GGA-PBE run on C15 NbCo2 (space group Fd-3m), neutral Nb vacancy, 24-atom cell (remark: doubtful) finished: net spin magnetic moment per cell = 3.391 Bohr magnetons
PET-OMat-S+D3(BJ) (machine-learned potential) run on Hg2GeO4 (space group Fddd) finished: atomic volume = 15.0 Å³/atom; vs experiment: volume = 14.35 Å³/atom (diffraction)
GGA-PBEsol run on SrCd2PSb (space group P3m1) finished: density of states N(E) averaged over approximately EF ± 0.2 eV = 0.034 states/eV per atom, G_VRH = 25.14 GPa, VRH-averaged elastic modulus E = 64.63 GPa, single-crystal elastic constant C11 = 92.69 GPa, single-crystal elastic constant C12 = 36.19 GPa, single-crystal elastic constant C13 = 29.64 GPa
GGA-PBEsol run on ScGaGeSiO7 (space group P1) finished: CBM effective mass = 0.44 m₀
PBE0@PBE run on ordered In0.125Ga0.875Se, atomically thin sheet finished: ionisation energy = 6.71 eV
GGA-PBE run on In2Si2O7 (indium pyrosilicate) (space group C2/m) (remark: doubtful: it includes the strain energy of another functional's geometry) finished: ΔHf = -2.14 eV/atom
GGA-PBEsol run on ScGeSbTe4, atomically thin sheet finished: lattice parameter a = 4.140 Å, height difference Δz between the highest and lowest atoms = 10.52 Å
rev-vdW-DF2 run on ReNCl4 (rhenium nitride tetrachloride) (space group I4), neutral vacancy on the Re sublattice (V_Re), 24-atom cell finished: net spin magnetic moment per cell = 0.997 Bohr magnetons, maximum local spin moment = 0.437 Bohr magnetons